Computed values

- MnRhPt6 (I4/mmm, tetragonal): r²SCAN net magnetization 0.00 μ_B/atom
- ZrRuSi (Ima2, orthorhombic): r²SCAN+SOC average DOS within approximately ±0.4 eV of the Fermi level 0.382 states/eV per atom
- Mg3GeO (Pm-3m, cubic): AM05 (remark: doubtful: it includes the strain energy of another functional's geometry) heat of formation -1.06 eV per atom
- BaCaMg4Bi4 (Cmme, orthorhombic): r²SCAN effective mass of electrons 0.34 m_0
- Ti2AsPSe8 (C2/m, monoclinic), -3.6% (001) biaxial strain, out-of-plane dimension fixed: r²SCAN+D3(BJ) calculated VBM–CBM gap 0.00 eV
- Ti3NbCu2 (P4/mmm, tetragonal), +2.4% (100) biaxial strain, out-of-plane dimension fixed: OFR2 average DOS within approximately ±0.2 eV of the Fermi level 1.558 states/eV per atom
- urea phase I (CH4N2O), pressurized to 4 GPa: rVV10 minimum optical phonon frequency ω_min at the Γ point (imaginary modes negative) -41.11 cm⁻¹
- nickel diselenide (NiSe2) (R-3m, rhombohedral): rVV10 average DOS within approximately ±0.2 eV of the Fermi level 0.616 states/eV per atom, ⟨vF⟩ 3.695 10⁵ m/s
- La3NbO7 (Cmcm, orthorhombic), +3.6% shear deformation between [001] and [100]: r²SCAN strain energy per atom 5.501 meV atom⁻¹, shear component of the stress tensor 3.261 GPa
- carbon dioxide (CO2) (P6222, hexagonal): PET-OMat-S (machine-learned potential) V/N 8.3 Å³ per atom; vs measured: CO2 (Pa-3): volume 14.82 Å³/atom (150 K, diffraction)
- Mn5Fe4Pd (P4/mmm, tetragonal): PBEsol+DMFT largest local d moment surviving at long times in the paramagnet 3.364 μB, largest instantaneous d-electron local moment 3.567 μB
- Zr3Sb (I-4, tetragonal): r²SCAN unit-cell edge length a 11.40 Å, c 5.713 Å, mass density 7.070 g/cm^3, nearest-neighbor distance averaged over all atoms 2.918 Å; vs measured: a = 11.335, c = 5.683 Å (polycrystal, powder X-ray diffraction)